Calculated properties

AcRhSi3 in I4mm was studied in r2SCAN meta-GGA, where its magnetic moment equals 0.00 μB per atom. Within r²SCAN+U, rhombohedral La<sub>2</sub>CuFeO<sub>6</sub> in R-3, #148 is found to have a magnetic moment of 0.30 μB per atom. Within r2SCAN meta-GGA, NiRhGe in P-62m is found to have a magnetic moment of 0.00 μB per atom. Within r2SCAN meta-GGA, monoclinic Na<sub>3</sub>YSc<sub>2</sub>O<sub>6</sub> in C2/m, #12 is found to have a magnetic moment of 0.00 μB per atom. tetragonal NaGa<sub>4</sub> in I4/mmm, #139 was studied in r2SCAN meta-GGA, where its magnetic moment equals 0.00 μB per atom. Within r2SCAN meta-GGA, rhombohedral LiMgF<sub>3</sub> in R3c, #161 is found to have a magnetic moment of 0.00 μB per atom. monoclinic Tl<sub>8</sub>Si<sub>3</sub>Te<sub>4</sub>Se<sub>6</sub> in C2, #5 was studied in r²SCAN+rVV10, where its magnetic moment equals 0.00 μB per atom. Within r²SCAN+rVV10, monoclinic TlSbO<sub>3</sub> in C2/m, #12 is found to have a magnetic moment of 0.00 μB per atom. Within r2SCAN meta-GGA, tetragonal Ca<sub>2</sub>GeSiN<sub>4</sub> in I-4, #82 is found to have a magnetic moment of 0.00 μB per atom. AgReO4 in I41/a was studied in r2SCAN meta-GGA, where its magnetic moment equals 0.00 μB per atom. Within DFT (PBE), cubic Ba<sub>2</sub>Pt in Fm-3m, #225 is found to have a magnetic moment of 0.00 μB per atom. Within r2SCAN meta-GGA, tetragonal YBi(PO<sub>4</sub>)<sub>2</sub> in I-4m2, #119 is found to have a magnetic moment of 0.00 μB per atom. orthorhombic YPdGe<sub>2</sub> in Immm, #71 was studied in r2SCAN meta-GGA, where its magnetic moment equals 0.00 μB per atom. Within r²SCAN+rVV10, ThNI in R-3m is found to have a magnetic moment of 0.00 μB per atom. Within r2SCAN meta-GGA, LiYO2 in Pnma is found to have a magnetic moment of 0.00 μB per atom. zinc metagermanate ilmenite was studied in DFT (PBEsol), where its magnetic moment equals 0.00 μB per atom. Within r²SCAN+rVV10, triclinic CsLi<sub>4</sub>Pb<sub>2</sub>Cl<sub>13</sub> in P-1, #2 is found to have a magnetic moment of 0.00 μB per atom. monoclinic RbSiHSe in P2<sub>1</sub>/m, #11 was studied in r²SCAN+rVV10, where its magnetic moment equals 0.00 μB per atom. tetragonal Ca<sub>4</sub>GeSbF in I4mm, #107 was studied in r2SCAN meta-GGA, where its magnetic moment equals 0.00 μB per atom. orthorhombic IrB (iridium monoboride) in Cmcm, #63 was studied in r2SCAN meta-GGA, where its magnetic moment equals 0.00 μB per atom. Within r2SCAN meta-GGA, hexagonal barium dihydride is found to have a magnetic moment of 0.00 μB per atom. trigonal CdBr in P-3m1, #164 was studied in r²SCAN+rVV10, where its magnetic moment equals 0.00 μB per atom. Within r2SCAN meta-GGA, BeAlBO4 in R3 is found to have a magnetic moment of 0.00 μB per atom. Within r²SCAN+rVV10, tetragonal Ba<sub>2</sub>ScAuSi<sub>2</sub> in P-4m2, #115 is found to have a magnetic moment of 0.00 μB per atom. Within r2SCAN meta-GGA, calcium ferrite-type CaAl2O4 in Pnma is found to have a magnetic moment of 0.00 μB per atom. orthorhombic LiBaGe<sub>2</sub> in Pnma, #62 was studied in DFT (PBE), where its magnetic moment equals 0.00 μB per atom. BeAl2O4 in P-3m1 was studied in r2SCAN meta-GGA, where its magnetic moment equals 0.00 μB per atom. Within r²SCAN+rVV10, HgTiO3 in R-3c is found to have a magnetic moment of 0.00 μB per atom. Within r2SCAN meta-GGA, rhombohedral InAlO<sub>3</sub> in R3m, #160 is found to have a magnetic moment of 0.00 μB per atom. hexagonal AgNbTe<sub>2</sub> in P6<sub>3</sub>mc, #186 was studied in r²SCAN+rVV10, where its magnetic moment equals 0.00 μB per atom. Within r²SCAN+U, tetragonal Sr<sub>2</sub>CoFeO<sub>6</sub> in P4/mmm, #123 is found to have a magnetic moment of 0.00 μB per atom. In the lab, SrFe0.5Co0.5O3 (alloy, Pm-3m) shows a saturation moment per atom of 0.604 μB. Within r2SCAN meta-GGA, NpGe3 in P4/mmm is found to have a magnetic moment of 0.00 μB per atom.